According to HSE, Hf₂Mn₂CSi₂ [I4/mmm, no. 139] (↑↓↑↓ spin stacking of (001) planes) has a theoretical band gap of 0.00 eV.
At the HSE level, chromium molybdenum germanide (Cr₃Mo₃Ge₂) [R32, no. 155] shows a theoretical band gap of 0.00 eV.
At the HSE level, MgCd2Hg2Se5 [C2221] shows a theoretical band gap of 1.10 eV.
According to HISS, intermetallic Ca₄Ni₄Al [C2/m, no. 12] has a theoretical band gap of 0.00 eV.
At the GGA-PBEsol level, lithium magnesium yttrium sulfide (Li₂MgY₃S₆) [C2/m, no. 12] shows a theoretical band gap of 0.00 eV.
According to r²SCAN, intermetallic Sc₄FePd₂Zn [R-3m, no. 166] has a theoretical band gap of 0.00 eV.
According to r2SCAN0, Ga₂Al₂P₃As [P3m1, no. 156] has a theoretical band gap of 2.94 eV.
According to HSE, barium zirconium lead oxide (BaZrPbO₅) [C2/c, no. 15] has a theoretical band gap of 2.67 eV.
At the DD-r2SCANH level, β-InSe (initial space group P63/mmc) shows a theoretical band gap of 1.55 eV. In the lab, InSe (P63/mmc) shows a band gap of 1.34 eV (12 K, photoluminescence).
According to optB88-vdW, Zn2ScPN4 [I-4] has a theoretical band gap of 2.38 eV.
At the LDA+U level, copper molybdenum selenide (CuMoSe₄) [P-1, no. 2] shows a theoretical band gap of 0.00 eV.
At the GGA-PBEsol level, V9MoW [Cm] (at 4.5 GPa) shows a theoretical band gap of 0.00 eV.
According to LMBJ, BaPdSe2O6 [C2/c] has a theoretical band gap of 2.43 eV. In experiments on it, the band gap is 2.15 eV (powder, diffuse reflectance absorption edge).
According to HSE, barium iron fluoride (Ba₂FeF₆) [I4/mmm, no. 139] (↑↓↑↓ spin stacking of (110) planes) has a theoretical band gap of 4.28 eV.
At the AM05 level, intermetallic Hf₆NiGa₂ [P-62m, no. 189] shows a theoretical band gap of 0.00 eV.
At the r²SCAN level, Ta4CoW5 [P4/mmm] (on the lattice of Ta4NbW5) shows a theoretical band gap of 0.00 eV.